At the MACE-MPA-0+D3(BJ) (machine-learned potential) level, PbTiBa2O6 (Amm2) (-4.5% strain applied along the [100] axis) shows an atomic volume of 14.8 Å^3/atom.
According to PET-MAD-S 1.6+D3(BJ) (machine-learned potential), SiTe2 (Ibam) has an atomic volume of 34.6 Å^3/atom.
At the MACE-MPA-0 (machine-learned potential) level, EuSiSb2 (P3m1) shows an atomic volume of 33.6 Å^3/atom.
At the GFN1-xTB (tight binding) level, PbSnSi2Ge4 (Fmm2) ((001) biaxial strain, ε = -1.5%) shows an atomic volume of 26.2 Å^3/atom.
When NaAlSi (P4/nmm) is measured, the volume is 21.03 Å³/atom (diffraction). At the PBE+D3(BJ) level, NaAlSi (P4/nmm) shows an atomic volume of 20.0 Å^3/atom.
Experiment gives InGaO3 (P63/mmc) a volume of 11.42 Å³/atom (diffraction). According to PET-OMAD-S (machine-learned potential), InGaO3 (R3c) has an atomic volume of 11.1 Å^3/atom.
According to rev-vdW-DF2, Sn4C3Ge (P3m1) ((11-20) biaxial strain, ε = -2.4%) has an atomic volume of 18.5 Å^3/atom.
Experimentally, unstrained AlRu (Pm-3m) has a volume of 13.39 Å³/atom (diffraction). According to GGA-PBEsol, CsCl-type AlRu ((001) biaxial strain, ε = +1.5%) has an atomic volume of 13.4 Å^3/atom.